Calculated properties

Within LAK, Cs2VPbI6 in Fm-3m (remark: doubtful: it includes the strain energy of another functional's geometry) is found to have a formation energy from the elements of -1.33 eV atom⁻¹.
Al3GaAs4 in P-43m (under biaxial strain of +4.5% in the (111) plane) was studied in GFN1-xTB (tight binding), where its strain energy per atom equals 30.79 meV per atom and its average in-plane normal stress (+ tensile, − compressive) equals 4.590 GPa.
C40 TaSi2 in P6422 was studied in DFT-r2SCAN, where its density of states within about 0.2 eV of the Fermi energy equals 0.314 states/eV per atom.
When unstrained BaTiO3 (Pm-3m) is measured, the volume is 12.86 Å³/atom (diffraction). cubic BTO (ε_[001] = +4.5%, uniaxial) was studied in DFT-PBE, where its volume per atom equals 13.5 Å^3/atom.